{"compound": "orthorhombic Pd9Si2", "space_group": "Pnma, #62", "method": "r2SCAN", "K_0 [GPa]": 178}
{"compound": "rhombohedral BaCo(SeO4)2", "space_group": "R-3, #148", "method": "r²SCAN+U", "Co magnetic moment [μ_B]": 2.65}
{"compound": "La3GaI3", "space_group": "I4132", "method": "r²SCAN+rVV10", "gallium 4p occupation number per atom": 2.4, "centroid of the occupied Ga 4p PDOS (E_F = 0) [eV]": -0.84, "iodine 5p occupation number per atom": 5.2, "centroid of the occupied I 5p PDOS (E_F = 0) [eV]": -4.56}
{"compound": "monoclinic C8H6N2S3", "space_group": "P2_1/c, #14", "method": "r²SCAN+rVV10", "minimum H–N interatomic distance [Å]": 1.01, "minimum C–H interatomic distance [Å]": 1.08, "minimum C–N interatomic distance [Å]": 1.34, "shortest C–C distance [Å]": 1.36, "minimum C–S interatomic distance [Å]": 1.66}
{"compound": "monoclinic ThVO4F", "space_group": "C2/m, #12", "method": "HSE06", "calculated direct band gap [eV]": 4.85, "calculated energy gap including spin-orbit interaction [eV]": 4.65, "calculated lowest direct bandgap including spin-orbit interaction [eV]": 4.85}
{"compound": "Ba3As14", "space_group": "P21/c", "method": "r²SCAN+rVV10", "hole effective mass at 15° from the normal to the bc plane [m0]": 0.68, "effective mass of holes at 15° to the c-axis [m0]": 1.7, "hole effective mass along the b axis [m0]": 6.0}
{"compound": "YMgPt2Ga4", "space_group": "Amm2", "method": "r2SCAN", "plasma energy [eV]": 4.89, "v_F,rms [×10⁵ m/s]": 7.15, "resistivity–mean free path product (ρλ) [×10⁻¹⁶ Ω m²]": 15.6, "lowest plasma frequency ω_p [eV]": 4.35, "largest principal value of ω_p [eV]": 5.63, "ρ × λ (best axis) [×10⁻¹⁶ Ω m²]": 11.8}
{"compound": "monoclinic Pt3AuB", "space_group": "C2/m, #12", "method": "r2SCAN", "unscreened plasma energy of the conduction electrons [eV]": 6.05, "minimum unscreened plasma energy over polarizations [eV]": 5.33, "lowest bulk plasmon energy [eV]": 21.96, "localized surface plasmon resonance quality factor −ε_1/ε_2 at 633 nm": 0.54, "fraction of incident sunlight absorbed by an opaque specimen [%]": 33, "VLT (10 nm film) [%]": 29}
{"compound": "Sr3Pt2Ga3", "space_group": "Cmcm", "method": "r2SCAN", "D(E_F) with spin-orbit interaction [per eV per atom]": 0.54}
{"compound": "hexagonal Sc4AuC2P", "space_group": "P-6m2, #187", "method": "r2SCAN", "real part of the dielectric function at 633 nm": 15, "imaginary dielectric function ε_2(633 nm)": 23}
{"compound": "orthorhombic CoOBr2", "space_group": "Immm, #71", "method": "r²SCAN+U+rVV10", "net magnetic moment μ [Bohr magnetons per atom]": 0.00}
{"compound": "Mn3Fe3Si2", "space_group": "R3m", "method": "r2SCAN", "net magnetic moment μ [Bohr magnetons per atom]": 0.00}
{"compound": "orthorhombic AgMnTiS4", "space_group": "Imma, #74", "method": "r2SCAN", "K_0 [GPa]": 79}
{"compound": "Sr2Mg5Zn3", "space_group": "Cmc21", "method": "r2SCAN", "ΔE_f [eV atom⁻¹]": -0.10}
{"compound": "tetragonal HfZn2Sn", "space_group": "P4/mmm, #123", "system": "119Sn nuclear gamma resonance (NGR) spectrum", "method": "r2SCAN", "Sn IS vs. CaSnO3 or SnO2 [mm/s]": 1.73, "nuclear quadrupole splitting of Sn [mm/s]": -1.58, "V_zz at the Sn nucleus [×10²¹ V/m²]": 19.0, "Sn quadrupolar asymmetry parameter η_Q": 0.00}
{"compound": "Ba3Mg4Zn4", "space_group": "I-43m", "method": "r2SCAN", "barium 5p occupation number per atom": 6.0, "centroid of the occupied Ba 5p PDOS (E_F = 0) [eV]": -14.16, "zinc 3d occupation number per atom": 10, "centroid of the occupied Zn 3d PDOS (E_F = 0) [eV]": -7.23}
{"compound": "tetragonal K2PtNpO6", "space_group": "I4/mmm, #139", "method": "r2SCAN", "potassium 3p occupation number per atom": 6.0, "centroid of the occupied K 3p PDOS (E_F = 0) [eV]": -13.22, "platinum 5d occupation number per atom": 7.7, "centroid of the occupied Pt 5d PDOS (E_F = 0) [eV]": -3.56, "neptunium 6d occupation number per atom": 1.8, "centroid of the occupied Np 6d PDOS (E_F = 0) [eV]": -4.62}
{"compound": "ScFe2BP", "space_group": "I4mm", "method": "r2SCAN", "Sc 3d partial density of states at the Fermi level per eV per Sc atom": 0.46, "Fe 3d partial density of states at the Fermi level per eV per Fe atom": 0.56, "B 2p partial density of states at the Fermi level per eV per B atom": 0.23, "P 3p partial density of states at the Fermi level per eV per P atom": 0.10}
{"compound": "trigonal Ag7Al2", "space_group": "P-3m1, #164", "method": "r2SCAN", "plasma energy [eV]": 8.37, "v_F,rms [×10⁵ m/s]": 13.2, "resistivity–mean free path product (ρλ) [×10⁻¹⁶ Ω m²]": 9.44, "lowest plasma frequency ω_p [eV]": 7.88, "largest principal value of ω_p [eV]": 8.61, "ρ × λ (best axis) [×10⁻¹⁶ Ω m²]": 8.88}
{"compound": "InBr", "space_group": "I41/amd", "method": "r²SCAN+rVV10 shifted to the HSE06 gap", "calculated absorption onset energy minus bandgap [eV]": 0.51, "direct absorption onset at α = 10 μm⁻¹ [eV]": 2.68, "direct-transition absorption coefficient α(589 nm) [per μm]": 3.7, "ideal solar cell efficiency η (thickness L = 0.5 μm, direct absorption) [%]": 18.7}
{"compound": "C22H24S2", "space_group": "P-1", "method": "r²SCAN+rVV10", "mean atomic volume [Å³ per atom]": 9.1, "lab value": "volume = 9.79 Å³/atom (300 K, diffraction)"}
{"compound": "monoclinic SrCaLaSbO6", "space_group": "Pc, #7", "system": "121Sb nuclear gamma resonance (NGR) spectrum", "method": "r2SCAN", "Sb isomer shift δ (vs. InSb) [mm/s]": 8.20, "eQV_zz(Sb) [mm/s]": 0.77, "V_zz at the Sb nucleus [×10²¹ V/m²]": -1.77, "Sb quadrupolar asymmetry parameter η_Q": 0.65}
{"compound": "cubic CrMnFeGe", "space_group": "F-43m, #216", "method": "r2SCAN", "interband imaginary permittivity ε″ at 3 eV": 22, "interband imaginary permittivity ε″ at 5 eV": 8.8}
{"compound": "Cu2MnGeTe2S2", "space_group": "C2", "method": "r2SCAN", "ratio of bulk modulus to shear modulus": 2.49, "speed of longitudinal sound waves [km/s]": 4.31, "transverse speed of sound [km/s]": 2.20, "mean sound velocity v_m [km/s]": 2.47, "Debye characteristic temperature [K]": 258, "lower limit of lattice thermal conductivity [W/m-K]": 0.60}